Crystal; Space group; System; Functional; Remark; Result; experiment
ordered Si0.5Sn0.5; Fm-3m; -; r²SCAN; doubtful: it includes the strain energy of another functional's geometry; energy relative to the Cm phase 272.7 meV/atom; -
CO2; P3221; at 10 GPa; PBEsol; -; ε(0) 8; CO2 (Pa-3) at ambient pressure: static permittivity 2.12 (polycrystal, 96% dense, time-domain reflectometry)
rock-salt SnTe; -; -; PET-OMAD-S (machine-learned potential); -; average volume per atom 31 A^3/atom; volume 31.55 Å³/atom (diffraction)
ordered Ge0.5Sn0.5O2; P-6m2; -; PBEsol; -; average volume per atom 25 A^3/atom; -
ordered HgSe0.75S0.25; P-43m; -; PBEsol; -; average volume per atom 28 A^3/atom; -
SnZnO2; P4mm; -; PBE+D3(BJ); without LO-TO splitting; highest-frequency Γ mode without LO–TO splitting 515 cm⁻¹; -
rhombohedral CsGeCl3; R3m; -; AM05; -; theoretical band gap 2.0 eV; -
cubic HfO2; Fm-3m; -; LDA; -; orientationally averaged effective hole mass (harmonic average) 0.706 m₀; -
Sn4As3; R-3m; -; PBE; -; ΔEf -0.1 eV/atom; -
SnWTe4; P2/m; -; r²SCAN; -; average volume per atom 31 A^3/atom; -
MnCdTe2; Cm; +3% uniaxial strain along [100], other dimensions held; PBEsol; -; "maximum site-projected spin moment 4.050 Bohr magnetons; uniaxial stress σ (positive in tension) 1.755 GPa"; -
berthierite (FeSb2S4); -; -2.4% biaxial strain in the (001) plane; r²SCAN; -; "longest Fe–X distance (X = first-shell neighbor) 2.355 Å; lattice strain Δd/d0 of the (001) planes 2.101 %"; -